Calculated properties

Within r2SCAN, Li8CuTa7O24 in P1, No. 1 is found to have a volume of 10.3 Å³/atom.

BeZnGe2As4 in I-42m was studied in HSE06, where its volume equals 21.1 Å³/atom.

Within r2SCAN+rVV10, TlSc4Se3 in P63/mmc is found to have a volume of 21.3 Å³/atom.

Ca2BiMnO6 in P2_1/c, No. 14 was studied in r2SCAN, where its volume equals 12.2 Å³/atom.

vacancy-ordered double perovskite cesium hexachlorozirconate was studied in r2SCAN+rVV10, where its volume equals 30.5 Å³/atom. As measured, it has a volume of 31.50 Å³/atom (diffraction).

K2NaInSb2 in Cmce, No. 64 was studied in HSE06, where its volume equals 34.2 Å³/atom.

Ba8Ti3Nb4O24 in P3m1, No. 156 was studied in r2SCAN, where its volume equals 14.1 Å³/atom.

SrAg2SnSe4 in I222, No. 23 was studied in HSE06+D3, where its volume equals 25.4 Å³/atom.

α-strontium aluminate was studied in r2SCAN, where its volume equals 13.7 Å³/atom. Experiment gives it a volume of 13.71 Å³/atom (diffraction).

B2CS in P-4m2, No. 115 was studied in r2SCAN+rVV10, where its volume equals 8.8 Å³/atom.

Within r2SCAN, Ni6SiB2 in Immm, No. 71 is found to have a volume of 9.3 Å³/atom.

In17Al18BiP36 in Pm was studied in r2SCANh, where its volume equals 23.0 Å³/atom.